Calculated properties

TiPtRhZn (space group I-4m2) by mBEEF -> theoretical band gap 0.00 eV
CaPd2AgZn2 (space group P-3m1) by AM05 -> theoretical band gap 0.00 eV
TiPdIrAu (space group I-4m2), in the TiPdNiAu lattice by DFT-PBEsol -> theoretical band gap 0.00 eV
YGaCO (space group R-3m) by DFT-HSE06 -> theoretical band gap 1.57 eV
TiHfSb (space group I4/mmm) by rev-vdW-DF2 -> theoretical band gap 0.00 eV
MgZnO2 (space group P4/nmm), -3% biaxial strain in the (001) plane by DD-RSH-CAM -> theoretical band gap 5.38 eV; vs measured: MgZnO2 (alloy, P63mc): band gap 4.5 eV (film)
SrO (space group P63/mmc) by DD-PBE0 -> theoretical band gap 5.47 eV; vs measured: SrO (NaCl type, Fm-3m): band gap 6.0 eV (approximate)
ZnTe, uniaxial [111] strain of -0.8% by DD-r²SCANH -> theoretical band gap 2.47 eV; vs measured: unstrained ZnTe (sphalerite, F-43m): band gap 2.25 eV (at Γ)
AlInSi2S6 (space group Cm), +2.4% strain along the [100] axis, no transverse cell relaxation by r²SCAN+D3(BJ) -> theoretical band gap 1.42 eV
ordered Hg0.5Zn0.5S (space group Pmn21) by DFT (LDA) -> theoretical band gap 0.47 eV
TaF4 (space group I4/mmm), -3% biaxial strain in the (001) plane by HSE06+D3(BJ) -> theoretical band gap 0.00 eV
Mg2Cd2ZnSe5 (space group Imm2) by LDA+U -> theoretical band gap 1.12 eV